r2SCAN gives ScRhSi [Pnma] a volume per atom of 16 Å³/atom. a hydrogen-like model (on r2SCAN+rVV10's band mass) gives the point defect H_i in PtGeSe [Pca2_1] (remark: a hydrogen-like estimate) a donor ionisation energy (E_C − E_D) of 0.00 eV and a deepest defect energy level (above the VBM or below the CBM, whichever is closer) of 0.00 eV. r2SCAN+rVV10 predicts that ScRu2Sb [Fm-3m] has a G of 119 GPa and a modulus of elasticity of 299 GPa. r2SCAN+rVV10 predicts that Ca3C16IBr [R3m] has a G of 72 GPa and a modulus of elasticity of 171 GPa. r2SCAN+rVV10 predicts that the (01-11) surface of ordered Cd0.5Zn0.5S [R32] has a surface energy σ of 0.4 J m⁻². G0W0 from r2SCAN predicts that KLiBa2Th4CO3F12 [Cmmm] has a calculated G₀W₀ quasiparticle band gap of 5.08 eV. r2SCAN+rVV10 gives Ag2HgSnTe4 [P-42m] a volume per atom of 33 Å³/atom. r2SCAN predicts that MgMoB4 [Cmcm] has a G of 221 GPa and a modulus of elasticity of 505 GPa. r2SCAN+rVV10 predicts that Hg3Cd8TcTe8Se4 [Cm] has a formation energy of -0.4 eV atom⁻¹. r2SCAN predicts that SiO2 [P-1] has a calculated smallest direct band-gap energy E_g,dir of 6.35 eV. When SiO2 (P42/mnm) is measured, the optical gap is 8.75 eV (single crystal, 290 K, optical absorption threshold). r2SCANh gives NaSr4GaAs2Te3 [P2_1/c] a net magnetization of 0.0 μB/atom. r2SCAN gives Y2MgBe2Si2O10 [P21] a net magnetization of 0.0 μB/atom. r2SCAN gives Fe2TiGa [Fm-3m] a theoretical density of 7.19 g cm⁻³, an energy relative to competing phases of 106 meV per atom, a cohesion energy of 4.39 eV atom⁻¹ and a DOS(E_F) of 1.40 per eV per atom. r2SCAN predicts that Ti4Ge3N8 [R-3m] (remark: the magnetic order is undecided) has a largest site-resolved magnetic moment of 0.08 μB, a saturation magnetisation μ_0M_s of 0.02 T, a magnitude of the spin polarisation of the Fermi-level density of states of 19 % and an energetic preference for ferromagnetism over the lowest-lying alternative ordering of 0.7 meV per magnetic atom. r2SCAN predicts that Ti4MoB2HTe [P4/mbm] has a theoretical density of 6.23 g cm⁻³, an energy relative to competing phases of 114 meV per atom, a cohesion energy of 5.19 eV atom⁻¹ and a DOS(E_F) of 0.41 per eV per atom. r2SCAN gives the (0001) surface of CsSc2ThAsTe3 [P-3m1] a surface energy σ of 0.4 J m⁻². r2SCAN+rVV10 predicts that RbY2InSe4 [R-3m] has a G of 25 GPa and a modulus of elasticity of 64 GPa. HSE06 predicts that GeSCl2 [Pna21] has a calculated band-gap energy of 4.6 eV. r2SCAN predicts that a neutral In vacancy in In2Nb4N3 [R-3m] has a net moment change per monovacancy (ΔM_vac) of 0.00 μB. r2SCAN gives Bi16AuZr15O56 [P1] (remark: the magnetic order is undecided) a net magnetization of 0.0 μB/atom. optB86b-vdW gives Nb3Si2Se6F6 [P321] an energy per unit area required to peel a layer from the bulk of 7.9 meV/Å^2. HSE06 predicts that ScBeAlC2 [P3m1] has a calculated smallest direct band-gap energy E_g,dir of 2.45 eV. r2SCAN predicts that the (112) surface of CrTi2N3 [P4/nmm] has a surface energy σ of 1.9 J m⁻². r2SCAN+rVV10 predicts that Mg2Rh3Sb2 [R3m] has a volume per atom of 17 Å³/atom.